formula; symmetry; case; functional; remark; result; experimental value
B3 MgSe; -; -; PBEsol; -; bulk modulus 48 GPa; MgSe (Fm-3m): bulk modulus 62.8 GPa (powder, energy-dispersive X-ray diffraction under pressure)
MgZr2N3Br; P4/mmm, #123; on the lattice of MgZr2N3I; PET-OMAD-S (machine-learned potential); -; "elastic constant C44 27.79 GPa; Poisson's ratio (Hill average) 0.199; longitudinal speed of sound in a polycrystal 5.025 km/s; transverse speed of sound in a polycrystal 3.080 km/s; elastic Debye temperature 409.4 K"; -
HfCo2NiSi4; Pm, #6; on the lattice of HfCo2PdSi4; PBE; -; "density of states within about 0.2 eV of the Fermi level 0.495 states/eV per atom; largest spin moment on one atom 0.107 μB; spin polarisation near the Fermi level -6.24 %"; -
perovskite GdScO3; -; +3% uniaxial strain along [100]; PBE; -; "hole mass (harmonic mean over directions) 0.994 m_e; largest spin moment on one atom 6.777 μB; energy relative to the unstrained cell 7.764 meV/atom; uniaxial stress, positive in tension 6.683 GPa"; -
LaLuAl2O6; P4/mmm, #123; at 5 GPa; r²SCAN; doubtful; hole mass (harmonic mean over directions) 0.862 m_e; -
NaRb3H4; Fmm2, #42; -; PBE; -; formation energy -0.13 eV/atom; -
HfSnSe4; -; two-dimensional (2D) nanosheet; r²SCAN; -; work function 6.00 eV; -
ZnO; P4/mmm; -2% biaxial strain in the (001) plane; rev-vdW-DF2; -; "energy relative to the unstrained cell 19.69 meV/atom; mean in-plane stress, positive in tension -11.33 GPa"; -
Pb3Si; P3m1; -; rVV10; -; density of states within about 0.2 eV of the Fermi level 0.489 states/eV per atom; -
tetragonal K2SnBr6; P4/mnc, #128; -1.2% biaxial strain in the (001) plane; PBE; -; "lattice constant a 7.460 Å; lattice constant c 11.34 Å; density 3.560 g/cm³; mean distance to the nearest neighbour 2.842 Å; shortest distance from Sn to its first shell of neighbours 2.645 Å; longest distance from Sn to its first shell of neighbours 2.668 Å"; unstrained K2SnBr6 (phase not stated): density 3.783 g/cm³
TiTaAlC; P-6m2, #187; -; PBE; doubtful: it includes the strain energy of another functional's geometry; formation energy -0.71 eV/atom; -
BaLaTi2O6; Fm-3m, #225; -; PBEsol; -; density of states within about 0.2 eV of the Fermi level 0.245 states/eV per atom; -